Computed values

formula & symmetry & case & method & remark & result & expt. \\
\hline
TiMo$_2$SiC$_4$ & P3m1 & neutral Vac$_\text{Mo}$ (site 3 of 4), 48-atom supercell, elemental reference states & r2SCAN & - & defect formation energy 2.20 eV & - \\
Nb$_3$Ga$_2$ & P4/mbm & Hf$_\text{Nb}$ (4-fold site), substituted fraction x = 1/18 & PBEsol & - & density of states within about 0.4 eV of the Fermi level 0.448 states/eV per atom & - \\
demicheleite-(Cl) (BiSCl) & - & neutral Vac$_\text{Cl}$, periodic cell with 24 atoms & r2SCAN & - & largest spin moment on one atom 0.146 μB & - \\
MgZnF4 & I41md & - & r²SCAN+D4 & - & static permittivity 6.2 & - \\
Zn$_2$PI & R3m & (11$\bar{2}$0) face, 8.1 Å thick & PBE & doubtful: it includes the strain energy of another functional's geometry & surface energy 0.24 J/m2 & - \\
Al$_3$Co & Pm$\bar{3}$m & (111) face, 10.8 Å thick & r2SCAN & doubtful: it includes the strain energy of another functional's geometry & surface energy 0.88 J/m2 & - \\
Ta$_5$As$_4$ & I4/m & - & revPBE & - & density of states within about 0.4 eV of the Fermi level 0.354 states/eV per atom & - \\
PtP$_2$SnSe$_6$ & C2 & - & r2SCAN & doubtful: it includes the strain energy of another functional's geometry & energy of formation -0.20 eV/atom & - \\
HfZr$_3$O$_8$ & P$\bar{4}$2m & neutral Cu$_\text{i}$, periodic cell with 24 atoms & PBEsol & - & largest shift of a host atom 0.182 Å & - \\
NbMo3S8 & P-6m2 & neutral Mo vacancy (site 1 of 2), 36-atom cell, from the pure elements & optB88-vdW & doubtful: it includes the strain energy of another functional's geometry & defect formation energy 6.40 eV & - \\
GaP & R$\bar{3}$m & (0001) face, 6.4 Å thick & PBE & - & electron affinity 3.23 eV & GaP (F-43m): electron affinity = 3.75 eV \\
hexagonal ZnTe & P6$_3$mc & (11$\bar{2}$0) face, 4.3 Å thick & BLYP & - & electron affinity 2.07 eV & ZnTe (cubic, F-43m): electron affinity = 3.5 eV \\
Hg2Zn3S4Se & Imm2 & (010) surface, 4.0 Å film & LDA & - & surface energy 0.41 J/m2 & - \\
AlIn2Ga3As6 & Cm & - & PBEsol & - & volume 24.5 Å³/atom & - \\
Ge$_2$SeS$_3$ & P1 & - & MACE-MPA-0 (machine-learned potential) & doubtful: it relaxed to a cell whose proportions differ from the given one's by over 8% & shear modulus (Hill average) 6.40 GPa; Young's modulus (Hill average) 16.07 GPa; highest zone-centre vibration of the computed cell 384.0 cm⁻¹; energy of mixing from GeSe2 and GeS2 in the Fdd2 structure 0.713 meV/atom & - \\
In$_6$Te$_3$Se$_2$S & Cm & - & LDA & doubtful: it includes the strain energy of another functional's geometry & energy of formation -0.37 eV/atom & - \\
Cs$_2$SnI$_6$ & Fm$\bar{3}$m & neutral Sn$_\text{I}$, 36-atom supercell, elemental reference states & MACE-MPA-0 (machine-learned potential) & - & defect formation energy 0.42 eV & - \\
CdSnAs2 & R-3m & (11-20) surface, 7.9 Å film & PBEsol & - & calculated band gap 0.00 eV & bulk CdSnAs2 (chalcopyrite, I-42d): band gap = 0.26 eV (298 K) \\
SrCdAs2O7 & P-1 & - & r2SCAN & - & calculated band gap 3.16 eV & - \\
CsKF$_2$ & P4/mmm & (110) face, 11.4 Å thick & PBEsol & - & ionization energy 5.29 eV & - \\
YSeH & P-6m2 & (11-20) surface, 5.7 Å film & HSE06@PBE & - & electron affinity 2.78 eV & - \\
Sn$_2$GeSi & R3m & (11$\bar{2}$0) face, hydrogen-terminated film, 6.4 Å thick & AM05 & - & ionization energy 4.57 eV & - \\
Ni2AlAs & Pmc21 & - & PBE & doubtful: it includes the strain energy of another functional's geometry & energy of formation -0.36 eV/atom & - \\
Ni3Sn4 & C2/m & (001) surface, 15.3 Å film & PBE & - & work function 4.28 eV & - \\
CePt2Si2 & P4/nmm & - & PBEsol & - & volume 17.2 Å³/atom & - \\
GaN & Cmc21 & Mg substituting for Ga, under +1.2% of biaxial strain in the (11-20) plane, 1 in 16 & LDA & - & lattice constant a 3.136 Å; lattice constant b 5.531 Å; lattice constant c 5.206 Å; mean distance from the doped site to its 4 nearest neighbours 2.037 Å; change in volume per atom 0.117 % & - \\
LaB$_5$P & P4mm & (110) face, 11.9 Å thick & PBE & doubtful: the cells may differ in a second way, such as a distortion that only some of them made, so their differences needn't come from the stated change & density of states within about 0.2 eV of the Fermi level 0.123 states/eV per atom & - \\
ScAlN$_2$ & P$\bar{6}$m2 & neutral Vac$_\text{N}$ (next to 2 Al and 3 Sc), 48-atom supercell, elemental reference states & PET-OMat-S (machine-learned potential) & - & defect formation energy 2.88 eV & - \\
K$_4$ZnAs$_2$ & R$\bar{3}$m & - & PBEsol+D3(BJ) & doubtful: it includes the strain energy of another functional's geometry & energy of formation -0.43 eV/atom & - \\
WSn$_2$ & P6$_2$22 & - & r²SCAN+rVV10 & doubtful: it includes the strain energy of another functional's geometry & energy of formation 0.50 eV/atom & - \\
monoclinic In$_2$Ge$_2$O$_7$ & - & (110) face, 5.2 Å thick & r2SCAN & - & electron affinity 5.40 eV & - \\
Bi$_2$Te$_2$S & R$\bar{3}$m & - & PET-OMat-S+D3(BJ) (machine-learned potential) & - & volume 30.6 Å³/atom & volume = 32.29 Å³/atom (diffraction) \\